Calculated properties

LC-ωPBE predicts that a neutral V(F) center (next to 2 Bi, 8 F, 1 Hg and 1 Na) in NaHgBiF6 in P3 (27 atoms per supercell) (remark: doubtful) has a calculated width of the largest electronic gap close to E_F of 6.529 eV. r2SCANh predicts that a Cr(Sn) center in Ba4PbSn3O12 in Im-3m (on 1 of 6 sublattice sites) (remark: doubtful: the run may have ended in a false, metastable or unconverged electronic or spin state) has a calculated width of the largest electronic gap close to E_F of 0.804 eV and a calculated occupied-unoccupied gap of 0.000 eV. DFT-r2SCAN gives Ag substituting for Mg in Cs2SrMgBi2 in P-4m2 (1 in 4) a calculated width of the largest electronic gap close to E_F of 0.777 eV and a calculated occupied-unoccupied gap of 0.000 eV. DFT-HSE06 gives a neutral V(As) center (site 1 of 2) in Al3P2As in Pm (48 atoms per supercell) a calculated width of the largest electronic gap close to E_F of 1.121 eV, a calculated occupied-unoccupied gap of 0.637 eV, a total spin magnetic moment of the cell of 1 Bohr magnetons and a highest spin magnetic moment among all atomic sites of 0.069 Bohr magnetons. DFT-HSE06 predicts that iridium diselenide (IrSe2) in Pnma has a calculated width of the largest electronic gap close to E_F of 0.779 eV and a calculated occupied-unoccupied gap of 0.779 eV. In experiments on IrSe2 (Pnma), the optical gap is 1.0 eV (298 K, approximate). DFT-HSE06 gives a neutral Cu interstitial in In2Ga3N5 in I-4m2 (50-atom cell) a calculated width of the largest electronic gap close to E_F of 1.211 eV and a calculated occupied-unoccupied gap of 0.000 eV. Experimentally, In2Ga3N5 (alloy, P63mc) has a band gap of 2.05 eV (film, optical transmission). DFT-HSE06 predicts that a Ga(Si) center (site 3 of 5) in Ge2Si5 in C2/m (on 1 of 30 sublattice sites) has a calculated width of the largest electronic gap close to E_F of 0.940 eV and a calculated occupied-unoccupied gap of 0.000 eV. DD-r2SCANH predicts that Ti3Pt3GeSi2 in Imm2 has a calculated width of the largest electronic gap close to E_F of 1.437 eV and a calculated occupied-unoccupied gap of 1.437 eV. DFT-HSE06 gives Se substituting for Te in Cu2CdSiS2Te2 in C2 (1 in 8) a calculated width of the largest electronic gap close to E_F of 1.628 eV and a calculated occupied-unoccupied gap of 1.628 eV. DFT-HSE06 predicts that In5GaP5As in P3m1 has a calculated width of the largest electronic gap close to E_F of 0.917 eV and a calculated occupied-unoccupied gap of 0.917 eV. DFT-HSE06 gives a neutral F interstitial in RbLiSiF6 in P312 (27-atom cell) a calculated width of the largest electronic gap close to E_F of 6.846 eV, a calculated occupied-unoccupied gap of 2.600 eV, a total spin magnetic moment of the cell of 1 Bohr magnetons and a highest spin magnetic moment among all atomic sites of 0.951 Bohr magnetons. DFT-PBEsol predicts that a neutral Lu(Y) center (site 1 of 2) in LaY2Lu3O9 in Cm (30 atoms per supercell) has a calculated width of the largest electronic gap close to E_F of 3.666 eV and a calculated occupied-unoccupied gap of 3.666 eV.